Calculated properties

Within r²SCAN, AlPd3Ca2 (R-3m) is found to have a volume of 18.9 Å³/atom.

Within mBEEF, Ir4N (Pm-3m) is found to have a volume of 12.8 Å³/atom.

PdPt (P-6m2) was studied in DFT-LDA, where its volume equals 14.6 Å³/atom.

MnP-type nickel monosilicide (biaxial ε∥ = +3%, (001) plane) was studied in PET-OMat-S (machine-learned potential), where its volume equals 12.4 Å³/atom. In the lab, unstrained NiSi (Pnma) shows a volume of 12.09 Å³/atom (diffraction).

ordered Hf0.5Ti0.5Ru (Fm-3m) (biaxial ε∥ = -1.2%, (001) plane) was studied in r²SCAN, where its volume equals 15.4 Å³/atom.

Al2Ag3La (P6/mmm) was studied in PET-OMat-S (machine-learned potential), where its volume equals 20.5 Å³/atom. Measurements on it find a volume of 20.21 Å³/atom (diffraction).

Within r2SCAN+SOC, CuAsS (P-3m1) (biaxial ε∥ = -2.4%, (10-10) plane) is found to have a volume of 18.8 Å³/atom. Experiment gives unstrained CuAsS (Pnma) a volume of 19.37 Å³/atom (diffraction).

Within MACE-MPA-0 (machine-learned potential), Ca2SiO4 (C2S) (P2_1/m) is found to have a volume of 13.5 Å³/atom. Experiment gives Ca2SiO4 (P21/c) a volume of 12.32 Å³/atom (diffraction).

AgZnBa2N (P4/mmm) was studied in optB88-vdW, where its volume equals 26.1 Å³/atom.

ordered Mg0.4Cd0.6Te (I-4m2) (under uniaxial strain of +0.8% in the [100] direction) was studied in r²SCAN, where its volume equals 34.7 Å³/atom.

Pd5Mn (Cmmm) was studied in GGA-PBEsol, where its volume equals 14.4 Å³/atom.

alpha-quartz SiO2 (P3221) (+1% uniaxial strain along [0001]) was studied in non-SCC DFTB (tight binding), where its volume equals 12.4 Å³/atom. Experimentally, unstrained SiO2 (P3221) has a volume of 12.55 Å³/atom (diffraction).

Within SevenNet-0 (machine-learned potential), PtIr3 (P4/mmm) is found to have a volume of 15.0 Å³/atom.

SrClBr (R-3m) was studied in GGA-PBEsol, where its volume equals 30.0 Å³/atom.

TlNaS (P4/nmm) was studied in vdW-DF2, where its volume equals 27.7 Å³/atom.

Gd3Na2InS6 (C2/m) was studied in HSE, where its volume equals 24.7 Å³/atom.

Within r²SCAN, TiMo3Ga2C2 (P3m1) is found to have a volume of 13.2 Å³/atom.

GaAg2BTe4 (I-4) was studied in GGA-PBEsol, where its volume equals 26.6 Å³/atom.

Within SCAN+rVV10, WC-type MoN (P-6m2) is found to have a volume of 10.0 Å³/atom. Experimentally, MoN (P63mc) has a volume of 10.01 Å³/atom (diffraction).

Mg3ZnSe4 (R-3m) (at 2.5 GPa) was studied in GGA-PBEsol, where its volume equals 19.1 Å³/atom.

Pb3SnIr2 (Pn-3m) was studied in GAM, where its volume equals 25.5 Å³/atom.

Within MACE-MPA-0 (machine-learned potential), zinc-blende nickel mononitride is found to have a volume of 9.8 Å³/atom.

ordered Ba0.5Sr0.5HfO3 (R3) (external pressure of 10 GPa) was studied in optB88-vdW, where its volume equals 14.4 Å³/atom.

Within MS-PBEl, AlIr3Ti2 (P4/mmm) is found to have a volume of 14.4 Å³/atom.

CaSr2O3 (P-3m1) (biaxial ε∥ = -1%, (0001) plane) was studied in r²SCAN, where its volume equals 15.9 Å³/atom.

Within SevenNet-0 (machine-learned potential), Ga2NbTiAs2 (P4mm) is found to have a volume of 17.0 Å³/atom.

SnMgBr6 (R-3) (biaxial ε∥ = -3%, (0001) plane) was studied in DFT-LDA, where its volume equals 25.6 Å³/atom.

Within HSE, LaTiAu2Zn (I-4m2) is found to have a volume of 21.3 Å³/atom.

Within r²SCAN, AgCoIn2Bi2 (F222) is found to have a volume of 23.1 Å³/atom.

ZnSrBaGe (Amm2) was studied in MS-B86bl, where its volume equals 33.4 Å³/atom.

zinc-blende silicon carbide was studied in DFT-LDA, where its volume equals 10.1 Å³/atom. As measured, it has a volume of 10.35 Å³/atom (diffraction).

CdZn4SeTe4 (R3m) was studied in r²SCAN, where its volume equals 28.6 Å³/atom.